First-principles data

Q: What does r²SCAN+rVV10 give for Nb3WS8 [R3m]?
A: The theoretical band gap is 0.0 eV.

Q: What does GW (G0W0 from r²SCAN) give for ordered inverse spinel zinc orthotitanate?
A: The theoretical band gap is 4.6 eV.
As measured, Zn2TiO4 (cubic inverse spinel, Fd-3m) has an optical gap of 3.56 eV (direct Tauc plot, phase assigned within multiphase powder, diffuse reflectance Tauc plot).

Q: What does HSE06 give for triclinic Ag$_{3}$V$_{4}$O$_{12}$ [#1]?
A: The theoretical band gap is 0.8 eV.

Q: What does r2SCAN give for hexagonal CoTa$_{3}$S$_{6}$ [#182]?
A: The theoretical band gap is 0.0 eV.
In the lab, it shows a band gap of 0 eV (metallic, no gap).

Q: What does HSE06 give for Ti4O7 [P1]?
A: The theoretical band gap is 1.2 eV.
In experiments on Ti4O7 (phase not stated), the optical gap is 0.25 eV (low-temperature phase, approximate, optical absorption onset).

Task: estimate the HSE06 result for rhombohedral SrSiF [#166].
Answer: theoretical band gap 1.5 eV

Q: What does HSE06 give for kesterite copper zinc silicon selenide?
A: The theoretical band gap is 1.9 eV.
Experiment gives Cu2ZnSiSe4 (Pmn21) a band gap of 2.35 eV (roughly, a direct gap, at room temperature, by electrolyte electroreflectance, on a single crystal).

Task: estimate the r2SCAN result for monoclinic Cs$_{2}$HPO$_{4}$·2H$_{2}$O [#14].
Answer: theoretical band gap 5.5 eV